{"compound": "tetragonal Ba2CaWO6", "space_group": "#87", "method": "DFT (r2SCAN)", "cell parameter a [Å]": 5.937, "c lattice constant [Å]": 8.464, "crystallographic density Dx [g/cc]": 6.619, "average nearest-neighbor distance [Å]": 2.144, "shortest Ca nearest-neighbour distance [Å]": 2.298, "longest Ca–X distance (X = first-shell neighbor) [Å]": 2.298, "experiment": "a = 5.93, c = 8.397 Å (diffraction)"}